* BaPdSnSi2 in I4mm: r2SCAN meta-GGA theoretical E_gap 0.00 eV
* TlRbSe in F-43m, on the lattice of CsRbSe: DD-RSH-CAM theoretical E_gap 2.49 eV
* CaZnSi in Cmcm: DFT (PBEsol) theoretical E_gap 0.00 eV
* LaAgMo2O8 in I-4, at 15 GPa: AM05 theoretical E_gap 2.01 eV
* alpha-Sn in Fd-3m, +4.5% biaxial strain in the (001) plane, other dimensions held: MVS theoretical E_gap 0.23 eV; vs observed: unstrained Sn (α (gray tin), Fd-3m): band gap = 0.0 eV (zero-gap)
* rhombohedral BiFeO3 in R3c, +1% biaxial strain in the (10-10) plane: DSH theoretical E_gap 4.40 eV
* Nb2Ru in P-3m1, at 6 GPa: HISS theoretical E_gap 0.00 eV
* NiMgGe in P4/nmm: HSE06 hybrid DFT theoretical E_gap 0.00 eV
* CaHgO2 in P63/mmc: r2SCAN meta-GGA theoretical E_gap 2.82 eV
* orthorhombic PtSi in Pnma, +2% uniaxial strain along [001]: HSE06 hybrid DFT theoretical E_gap 0.00 eV; vs observed: unstrained PtSi (B31, Pnma): band gap = 0 eV (a metal, no gap)
* rocksaline MgMoN2, +2% biaxial strain in the (0001) plane: r2SCAN meta-GGA theoretical E_gap 0.50 eV
* AlIn3 in P63/mmc: r2SCAN meta-GGA theoretical E_gap 0.00 eV
* RbScGeCl6 in P312, -0.75% biaxial strain in the (10-10) plane: DSH theoretical E_gap 6.32 eV
* HfSeH2 in I4mm: DFT (PBEsol) theoretical E_gap 0.29 eV
* YClBr2 in C2/m: DD-r2SCANH theoretical E_gap 6.96 eV
* In3GaAs4 in P-4m2, +1.5% biaxial strain in the (110) plane: DFT (PBEsol) theoretical E_gap 0.00 eV; vs observed: unstrained In3GaAs4 (alloy, F-43m): band gap = 0.57 eV (13 K, photoluminescence)
* SrCu2O2 in I41/amd, -1% uniaxial strain along [001]: HSE06 hybrid DFT theoretical E_gap 3.22 eV; vs observed: unstrained SrCu2O2 (I41/amd): band gap = 3.3 eV (298 K)
* Y2FeZnC in P4/mmm: WC theoretical E_gap 0.00 eV
* HgBe3STe3 in Amm2: AM05 theoretical E_gap 0.71 eV
* cotunnite HfO2, -3% uniaxial strain along [010], other dimensions held: HSE06 hybrid DFT theoretical E_gap 4.68 eV; vs observed: unstrained HfO2 (P21/c): band gap = 5.9 eV
* NbMoRuPt in Pmmm: HSE12s+SOC theoretical E_gap 0.00 eV
* tetragonal BaO2 in I4/mmm, -3% biaxial strain in the (110) plane: r2SCAN meta-GGA theoretical E_gap 2.67 eV
* thortveitite (Sc2Si2O7), +1.5% biaxial strain in the (100) plane: mBEEF theoretical E_gap 4.79 eV
* HfGe in Fm-3m: r2SCAN-L theoretical E_gap 0.00 eV; vs observed: HfGe (Pnma): band gap = 0 eV (metallic, no gap)